When CoAs₆Te₂ (space group No. 189) is calculated with DFT (r2SCAN), the heat of formation is 0.37 eV/atom.

When NaLiO (space group P63/mmc) is calculated with DFT-PBE, the heat of formation is -1.48 eV/atom.

When CdMnTe₂ (space group No. 164) is calculated with WC (remark: doubtful: it includes the strain energy of another functional's geometry), the heat of formation is -0.07 eV/atom.

We ran PBE+D3(BJ) on HfZrSe3Te (space group P21/m) and found that its heat of formation is -1.21 eV/atom.

When SnCSe₄ (space group No. 12) is calculated with MACE-MPA-0 (machine-learned potential), the heat of formation is 0.27 eV/atom.

We ran revPBE on In3B5C (space group Amm2) (remark: doubtful: it includes the strain energy of another functional's geometry) and found that its heat of formation is 0.43 eV/atom.

When Cd₅ZnS₃Se₃ (space group No. 156) is calculated with PBE+D4, the heat of formation is -0.64 eV/atom.

We ran DFT (r2SCAN) on V2WMoTe8 (space group P-6m2) (remark: doubtful: it includes the strain energy of another functional's geometry) and found that its heat of formation is -0.31 eV/atom.

When erlichmanite (osmium(IV) sulfide) is calculated with LAK, the heat of formation is -0.44 eV/atom. When it is measured, the formation enthalpy is -147 kJ/mol.

We ran DFT (LDA) on CdGe2I6 (space group P-3m1) and found that its heat of formation is -0.77 eV/atom.

When thallium thiogallate (space group No. 187) is calculated with PBEsol+D3 (remark: doubtful: it includes the strain energy of another functional's geometry), the heat of formation is -0.44 eV/atom.

When PtNiGeSi (space group No. 11) is calculated with DFT (r2SCAN), the heat of formation is -0.48 eV/atom.